Calculated properties

Experimentally, GaAsO4 (P3121) has a volume of 13.63 Å³/atom (293 K, diffraction). When alpha-quartz-type GaAsO4 (P3121) is calculated with r2SCAN, the average volume per atom is 13.8 Å^3/atom.

When Zr2CoCuSn2 (P3m1) is calculated with r2SCAN+rVV10, the average volume per atom is 18.5 Å^3/atom.

We ran r2SCAN on BaHf4N6 (C2/m) and found that its average volume per atom is 15.1 Å^3/atom.

When orthorhombic yttrium silicide (Y$_3$Si$_4$) (Immm) (nonmagnetic calculation) is calculated with r2SCAN, the average volume per atom is 20.5 Å^3/atom.

Measurements on Fe3Pt (Pm-3m) find a volume of 12.97 Å³/atom (diffraction). We ran r2SCAN on cubic intermetallic Fe$_3$Pt (Fm$\bar{3}$m) and found that its average volume per atom is 13.0 Å^3/atom.

When orthorhombic intermetallic Ca$_6$Ag$_2$Al (Immm) is calculated with r2SCAN, the average volume per atom is 31.1 Å^3/atom.

As measured, NiP (Pbca) has a volume of 12.72 Å³/atom (diffraction). We ran r2SCAN on orthorhombic NiP (nickel monophosphide) (Pbca) and found that its average volume per atom is 12.5 Å^3/atom.

We ran r2SCAN on orthorhombic V$_{72}$CrGe$_{23}$N$_{24}$ (Fmm2) and found that its average volume per atom is 11.8 Å^3/atom.

When monoclinic SnO(SO$_4$) (C2/c) is calculated with r2SCANh, the average volume per atom is 13.1 Å^3/atom.

Experimentally, BaTe (Fm-3m) has a volume of 42.62 Å³/atom (diffraction). When rocksalt barium telluride is calculated with r2SCAN+rVV10, the average volume per atom is 43.2 Å^3/atom.

We ran r2SCAN on Ba2InO3Cl (P4/nmm) and found that its average volume per atom is 19.3 Å^3/atom.

When Ta$_2$AlC MAX phase (P6$_3$/mmc) is calculated with r2SCAN, the average volume per atom is 14.2 Å^3/atom.